AlMo₂W (Ama2) | EAM (force field) | lowest optical phonon frequency at Γ (imaginary shown as negative): 131.2 cm-1
NbTiGe (Pmm2) | r²SCAN | bulk resistivity at room temperature: 30.5 μΩ cm
NbSnS2Se2 (P-3m1) | rVV10+SOC | D(E) averaged from about 0.2 eV below to about 0.2 eV above E_F: 0.413 states/eV per atom
Pb4HgS3Se2 (I4mm) | PBEsol | D(E) averaged from about 0.2 eV below to about 0.2 eV above E_F: 0.096 states/eV per atom
TaMn (Pm-3m) | HSE06 (remark: without LO-TO splitting) | highest Γ-point phonon frequency: 243 cm-1
TlGeSbBr₆ (P312) | r²SCAN | a: 7.218 Å | cell length c: 7.256 Å | density: 4.455 g cm⁻³ | mean NN distance: 2.874 Å
CaAu2InS4 (I-42m) | PET-MAD-S 1.6 (machine-learned potential) | volume per atom: 22.0 Å³ per atom
Y₂S₂Se (Immm), +2.25% shear strain between [010] and [100] | PBEsol (remark: without LO-TO splitting) | highest Γ-point phonon frequency: 306 cm-1
FeRuZrSc (F4̄3m), -1.5% biaxial strain in the (001) plane | PET-OMat-S (machine-learned potential) | lowest optical phonon frequency at Γ (imaginary shown as negative): 175.2 cm-1
CdBa₂B₂O₆ (C2/m) | r2SCAN+D3(BJ)-ATM | volume per atom: 13.5 Å³ per atom
ordered Ba₀.₅Ca₀.₅AgAs (P3̄m1), -2% biaxial strain in the (11-20) plane | PBEsol | lowest optical phonon frequency at Γ (imaginary shown as negative): 16.00 cm-1
Hf3FeRh2 (P4/mmm) | LAK (remark: doubtful) | magnetic moment per atom: 0.24 μB per atom
PdSr₃Ba₂ (Immm) | PBEsol | volume per atom: 47.3 Å³ per atom
AlSiCN (P3m1), +2.4% biaxial strain in the (0001) plane | PBEsol | theoretical energy gap: 3.44 eV
SnCO₂Cl (C2/m) | r²SCAN | density: 3.609 g cm⁻³ | mean NN distance: 1.718 Å | a: 6.071 Å | lattice parameter b: 6.158 Å | cell length c: 9.781 Å | β angle of the conventional unit cell: 94.03 °
ordered ZnIn₁.₅Ga₀.₅O₄ (R3̄m) | r²SCAN | E_form: -1.79 eV per atom
CN (Pnnm), +1% uniaxial strain along [010] | PBEsol | E_strain: 0.871 meV atom⁻¹ | uniaxial tensile stress (negative in compression): 4.522 GPa
PbSi₇ (P3m1) | r²SCAN | density: 3.789 g cm⁻³ | mean NN distance: 2.394 Å | a: 3.940 Å | cell length c: 13.17 Å | ⟨d_NN⟩ (Pb site, 4-fold coordination): 2.585 Å
MoVGe₄ (Cmmm) | HSE06 | theoretical energy gap: 0.00 eV
Ag2ZnGeSe2Te2 (C2) | PBEsol | E_form: -0.17 eV per atom
ZrN₂O₆F₂ (P3̄m1) | rVV10 | theoretical energy gap: 2.18 eV
LaRb₃Br₆ (C2/m) | HSE06+BSE (remark: doubtful) | binding energy of the first direct exciton: 1.939 eV | lowest bright exciton energy: 4.333 eV | refractive index at 589 nm including excitonic effects: 1.830
Cu₂Te₂S (C2/m) | HSE06 | E_form: -0.06 eV per atom
MnPd2In (Fm-3m), +0.75% biaxial strain in the (001) plane | r2SCAN+SOC | D(E) averaged from about 0.2 eV below to about 0.2 eV above E_F: 0.420 states/eV per atom | largest local spin magnetic moment μ_spin: 4.188 μB | largest orbital moment magnitude on any atom: 0.008 μB [experiment: unstrained MnPd2In (Fm-3m): ordered moment = 4.3 μB (powder, for Mn, neutron diffraction)]